First-principles data

[WC] NbFeSb (space group F-43m), Se substituting for Sb, 1 in 8: calculated maximum gap around the Fermi energy = 0.570 eV, calculated HOMO-LUMO gap = 0.000 eV [observed: undoped NbFeSb (F-43m): band gap 0.51 eV (at an unstated temperature, from high-temperature transport measurements)]
[HSE06@PBE] quartz (SiO2) (space group P3221), (0001) face, 7.3 Å thin film: calculated E_gap = 5.55 eV [observed: bulk SiO2 (α-quartz, P3121): band gap 8.9 eV]
[GGA-PBE] CuTiSb (10-10) surface (space group P63/mmc), 7.8 Å thin film: E_vac − EF = 4.39 eV
[PET-MAD-S 1.6 (machine-learned potential)] wurtzite ZnSe (space group P63mc), (11-20) surface, 4.0 Å film: surface formation energy = 0.35 J/m² [observed: ZnSe (F-43m): surface energy 0.6 J/m² ((110) face, fracture energy, fracture experiments)]
[GGA-PBE] ordered In0.75Ga0.25P (space group P-43m), neutral Ga_P, cell size N_atoms = 32: mean outward relaxation of the nearest neighbours around the defect = 0.056 angstrom, max. displacement of host atoms = 0.110 angstrom
[GGA-PBEsol] BaNi2PAs (space group I4mm), (100) surface, 4.0 Å film: DOS within ~0.2 eV of EF = 0.479 states/eV per atom
[PET-OMat-S (machine-learned potential)] Ta2HfC3 (001) surface (space group Immm), 9.6 Å thin film: surface formation energy = 3.35 J/m²
[GGA-PBE] ordered Hf2Al0.5Ga0.5 (space group I422): mass density = 11.17 g/cm^3, mean nearest-neighbour (NN) spacing = 2.801 angstrom, mean Ga–neighbor distance (10 nearest neighbors) = 2.834 angstrom, mean Al–neighbor distance (10 nearest neighbors) = 2.834 angstrom
[GGA-PBEsol] SnTiHf2O8 (space group Cm) (remark: doubtful): hole eff. mass (directional harmonic avg.) = 6.668 mₑ
[GGA-PBE] Pb2Nb (space group P6222), Mo_Nb, doped with 11.1% molybdenum: DOS within ~0.4 eV of EF = 0.640 states/eV per atom
[PBE+D3(BJ)] Hf3S4Se2 (space group C2/m): ΔEf = -1.57 eV per atom
[GGA-PBE] Ti4O5 (100) surface (space group I4/m), 13.3 Å thin film: surface formation energy = 1.24 J/m²
[GGA-PBEsol] RuLi2Sb2 (010) surface (space group Cmcm), 21.0 Å thin film: mean nearest-neighbour (NN) spacing = 2.724 angstrom, z_max − z_min of the slab's atomic positions = 18.78 angstrom, separation of the closest pair of atoms = 2.437 angstrom
[PBEsol+D3] ordered InSe0.5S0.5 (space group P-3m1), atomically thin sheet, 2-layer stack: hole eff. mass (directional harmonic avg.) = 1.836 mₑ
[DFT-LDA] rutile GeO2 (100) surface, 11.2 Å thin film: VBM depth below vacuum = 8.57 eV
[GGA-PBEsol] AlPt2Mg (001) surface (space group P21), 14.9 Å thin film (remark: doubtful): DOS within ~0.2 eV of EF = 0.344 states/eV per atom
[PBE0@PBE] Ge6Si (001) surface (space group C2/m), 9.2 Å thick hydrogen-passivated film: calculated E_gap = 2.01 eV
[PBEsol+D3(BJ)] BiSbSe3 (100) surface (space group Pnma), 11.6 Å thin film (remark: doubtful: it includes the strain energy of another functional's geometry): surface formation energy = 0.42 J/m²
[SevenNet-0 (machine-learned potential)] LiIr (space group P-6m2), Pt substituting for Ir, 1 in 18: substitution energy E_sub = -0.72 eV
[GGA-PBE] FeCo, (110) slab, roughly 10 Å in thickness, outermost Fe sites occupied by Al: DOS within ~0.2 eV of EF = 0.570 states/eV per atom, DOS spin polarization near EF = -28.51 %, highest spin moment of any atom = 2.733 μ_B
[HSE06@PBE] orthorhombic CaCl2 (space group Pnnm), (010) surface, 19.2 Å film: calculated E_gap = 6.82 eV [observed: bulk CaCl2 (Pnnm): band gap 10.5 eV (single crystal, XPS and quantum yield)]
[GGA-PBE] TaHfN2 (11-20) surface (space group P-6m2), 7.6 Å thin film: mean nearest-neighbour (NN) spacing = 2.121 angstrom, z_max − z_min of the slab's atomic positions = 6.082 angstrom, separation of the closest pair of atoms = 2.016 angstrom
[PBE+D3] CuSe (110) surface (space group F-43m), 3.8 Å thin film: DOS within ~0.2 eV of EF = 1.064 states/eV per atom
[PBE0@PBE] GaAl2In3N6 (010) surface (space group Cm), 14.9 Å thin film: calculated lowest direct bandgap = 2.423 eV